Computed values

r²SCAN run on Sn2SbI (space group P-6m2) (remark: doubtful: differences from other cells or methods may come from unequal k-meshes, smearings or other settings) finished: elastic constant C44 = 18.18 GPa
GLLB-SC run on ordered GaP0.875Sb0.125 (space group Cm), +3% uniaxial strain along [010] finished: calculated smallest direct gap = 0.766 eV
EAM (force field) run on PdPtNi2 (space group P4/mmm) finished: lowest optical phonon at the zone centre (negative if imaginary) = 90.82 cm⁻¹
r²SCAN run on Nb3AsP2 (space group Cc) finished: energy relative to the C2 order = 1.234 meV/atom
r²SCAN run on rutile-type zirconia finished: lowest optical phonon at the zone centre (negative if imaginary) = 118.8 cm⁻¹
LDA run on BiGaS2Te (space group Imm2) finished: mean electron effective mass = 0.84 m_e
optB86b-vdW run on WNbS4 (space group Cm) finished: density of states within about 0.2 eV of the Fermi level = 0.455 states/eV per atom
PBE+D3(BJ) run on Zn3S2Se (space group Imm2), -3% biaxial strain in the (010) plane finished: calculated band gap = 1.8 eV
r²SCAN run on Cr4FeZnS8 (space group F-43m) (remark: not the ground state) finished: net magnetic moment = 1.1 μB/atom
GGA-PBEsol run on CsHSO4 (space group P21/c) finished: volume = 16 Å³/atom; vs experiment: volume = 16.34 Å³/atom (diffraction)
LDA run on diopside (calcium magnesium metasilicate), -1% biaxial strain in the (001) plane finished: mean electron effective mass = 0.45 m_e
PET-OMat-S+D3(BJ) (machine-learned potential) run on trigonal selenium (space group P3221) (remark: without LO-TO splitting) finished: highest zone-center phonon frequency = 208 cm-1; vs experiment: highest zone-centre phonon = 237 cm⁻¹ (trigonal selenium, single crystal, A1, Raman)